DFT results

## BaCu4O5 (space group I4/mmm)
r2SCAN meta-GGA results
net magnetic moment μ: 0.00 Bohr magnetons per atom

## CsBeVS3 (space group P2_1/m)
r2SCAN meta-GGA results
volumetric mass density: 3.47 g/cm3
E_hull (compound itself excluded from the hull): 81 meV/atom
cohesive energy per atom: 4.26 eV per atom

## ThCo2 (space group Cmmm)
r2SCAN meta-GGA results
highest magnetic moment on any atom: 1.58 μ_B
μ_0M: 0.00 T
abs(P(E_F)): 0.00 %
ferromagnetic stabilization energy relative to the lowest competing magnetic order: -34.1 meV per magnetic atom

## Bi2OS2 (space group P4/nmm)
HSE06 hybrid DFT results
calculated lowest direct bandgap: 1.30 eV
measured: optical gap = 0.99 eV (from a Tauc plot that assumes a direct transition, at an unstated temperature, by diffuse reflectance, on a powder)

## ScNi3H (space group P6_3/mmc), (10-10) face, non-spin-polarized
r2SCAN meta-GGA results
surface energy γ: 1.83 J m-2

## TlAsO3 (space group R-3)
r2SCAN meta-GGA results
net magnetic moment μ: 0.00 Bohr magnetons per atom

## Mg3Ta2N4 (space group P6_3/mmc)
the learned potential PET-MAD, at its own relaxed structure and not DFT's results
equilibrium volume predicted by a machine-learned interatomic potential: 11.16 Å³/atom
MLIP formation energy (MLIP-relaxed structures): -0.785 eV per atom
ΔE_MLIP vs. competing phases (all phases MLIP-relaxed): 434 meV/atom

## Ti2VO6 (space group Cc)
r2SCAN+U results
net magnetic moment μ: 0.11 Bohr magnetons per atom